Ag4Au4In (I4/mmm)
functional: DFT-r2SCAN
volume: 17.8 A^3/atom

YZrRu2 (Fm-3m)
functional: DFT-r2SCAN
volume: 18.3 A^3/atom

Sc-Co-Ni compound Sc2CoNi (P4/mmm, no. 123)
functional: DFT-r2SCAN
volume: 15.6 A^3/atom

Ni-Ru-In compound NiRuIn2 (P4/mmm, no. 123)
functional: DFT-r2SCAN
volume: 15.8 A^3/atom

Rb2TlMn2F7 (rubidium thallium manganese fluoride) (I4/mmm, no. 139)
functional: r2SCAN+U
volume: 16.7 A^3/atom

AsCsHgSe3 (P2_1/c, no. 14)
functional: r2SCAN+rVV10
volume: 31.9 A^3/atom
measured: volume 31.83 Å³/atom (296 K, diffraction)

CeNNiP (P4/nmm, no. 129)
functional: DFT-r2SCAN
volume: 14.0 A^3/atom

Pt-Ga-Sn compound Pt2GaSn (P-6m2, no. 187)
functional: DFT-r2SCAN
volume: 18.7 A^3/atom